Computed values

rhombohedral PbMgS2 (R-3m) by r²SCAN => calculated least direct gap 1.91 eV
KInI2Br2 (Cc) by r²SCAN+rVV10 => calculated least direct gap 3.18 eV
TlF-I (P4/nmm) by HSE => calculated least direct gap 3.88 eV
CsLi3F4 (P-62c) by r²SCAN => calculated least direct gap 6.90 eV
zircon-type ScVO4 (I41/amd) by GGA-PBEsol => calculated least direct gap 2.61 eV [expt.: optical gap 3.49 eV (77 K, lowest band of the luminescence excitation spectrum)]
NbS3-I by HSE => calculated least direct gap 1.40 eV [expt.: NbS3 (type II, P21/m): band gap 0.38 eV (Peierls gap 2Δ of the charge-density-wave state)]
monoclinic RuP4 (C2/c) by HSE => calculated least direct gap 1.92 eV [expt.: RuP4 (r, CdP4 type, P21/c): band gap 0.38 eV (powder, 300 to 500 K, thermal gap, twice the resistivity activation energy, resistivity vs temperature)]
pyrophanite (MnTiO3) (R-3) by r²SCAN+U => calculated least direct gap 2.70 eV
KBe2F5 (P321) by HSE => calculated least direct gap 9.70 eV
ZrNbO2Cl4 (P-1) by HSE => calculated least direct gap 2.67 eV
monoclinic Na2BeI4 (P2_1) by r²SCAN => calculated least direct gap 4.25 eV
orthorhombic K4ZrTe3Se (Pnma) by r²SCAN => calculated least direct gap 2.61 eV
hexagonal (H3O)PbI3 (P6_3) by HSE => calculated least direct gap 4.04 eV
orthorhombic Ga9As7S2Cl2 (Cmc2_1) by HSE => calculated least direct gap 1.68 eV
hexagonal Li3Sb (P6_3/mmc) by HSE => calculated least direct gap 2.49 eV, density 3.04 g/cm³, energy above competing phases -83 meV/atom [expt.: density 2.96 g/cm³ (hexagonal, calculated from crystal structure); Li3Sb (Fm-3m): smallest direct gap 3.1 eV (film, optical)]
monoclinic Na2Li(NO3)3 (Cc) by r²SCAN => calculated least direct gap 3.68 eV
rhombohedral Li2ZrTeO6 (R3) by HSE => calculated least direct gap 5.34 eV, density 5.13 g/cm³, energy above competing phases 1 meV/atom
GeOsS (Pmn21) by GGA-PBEsol => calculated least direct gap 1.04 eV
CsLiHfZrS5 (Cm) by HSE => calculated least direct gap 2.70 eV, calculated band gap with spin-orbit coupling 2.47 eV
triclinic KHCO3 (P1) by HSE => calculated least direct gap 7.02 eV
rhombohedral CaGa2As2O7 (R32) by HSE => calculated least direct gap 5.48 eV, density 3.98 g/cm³, energy above competing phases 7 meV/atom
hexagonal MgAl2P2 (P6_3/mmc) by HSE => calculated least direct gap 2.19 eV
BeSnF4 (C2) by HSE => calculated least direct gap 5.70 eV
RbTaMoO6 (Cc) by r²SCAN => calculated least direct gap 3.28 eV
monoclinic Na2Ti3O7 (P2_1/m) by r²SCAN => calculated least direct gap 3.59 eV [expt.: optical gap 3.7 eV (pristine, undoped, UV-vis diffuse reflectance)]
monoclinic Nd2CoAlO6 (P2_1/c) by r²SCAN+U (remark: 4f levels left out) => calculated least direct gap 2.79 eV
RbN4Br (I4/mmm) by HSE => calculated least direct gap 4.25 eV
LaBiTa2O8 (P1) by HSE => calculated least direct gap 4.73 eV
tetragonal NaBiTi2O6 (I4mm) by r²SCAN => calculated least direct gap 2.94 eV [expt.: Bi0.5Na0.5TiO3 (rhombohedral perovskite, R3c): band gap 3.07 eV (powder, UV-vis absorption)]
rock-salt KBr by HSE => calculated least direct gap 5.52 eV, density 2.67 g/cm³ [expt.: band gap 7.4 eV (rock salt, mostly low-temperature values), density 2.75 g/cm³ (cubic, specific gravity)]
kesterite Ag2ZnGeS4 (I-4) by HSE => calculated least direct gap 2.16 eV [expt.: Ag2ZnGeS4 (tetragonal, I-42m): band gap 2.5 eV]
orthorhombic AgAuTe (Cmcm) by HSE => calculated least direct gap 0.80 eV